Calculated properties

## PbCr2Se4 in P2/m
r2SCAN+rVV10 results
maximum atomic magnetic moment μ_max: 2.96 Bohr magnetons
saturation magnetic polarisation Js: 0.42 T
magnitude of the spin polarisation P at the Fermi energy: 76 %
energy change from FM to the most stable non-FM ordering: 6 meV per magnetic atom

## Ru2MnGe in Fm-3m
r2SCAN meta-GGA results
maximum atomic magnetic moment μ_max: 3.37 Bohr magnetons
saturation magnetic polarisation Js: 0.00 T
magnitude of the spin polarisation P at the Fermi energy: 0.0 %
energy change from FM to the most stable non-FM ordering: -77 meV per magnetic atom
measured: ordered moment 3.8 μB (for Mn, neutron diffraction)

## tetragonal titanium nickel silicide (TiNi₂Si₂) in I4/mmm
r2SCAN meta-GGA results
remark: the magnetic order is undecided
maximum atomic magnetic moment μ_max: 0.12 Bohr magnetons
saturation magnetic polarisation Js: 0.07 T
magnitude of the spin polarisation P at the Fermi energy: 15 %
energy change from FM to the most stable non-FM ordering: 0.8 meV per magnetic atom

## tetragonal Sc-Fe-Ir compound ScFe₂Ir₅ in I4/mmm
r2SCAN meta-GGA results
maximum atomic magnetic moment μ_max: 3.13 Bohr magnetons
saturation magnetic polarisation Js: 0.00 T
magnitude of the spin polarisation P at the Fermi energy: 0.0 %
energy change from FM to the most stable non-FM ordering: -113 meV per magnetic atom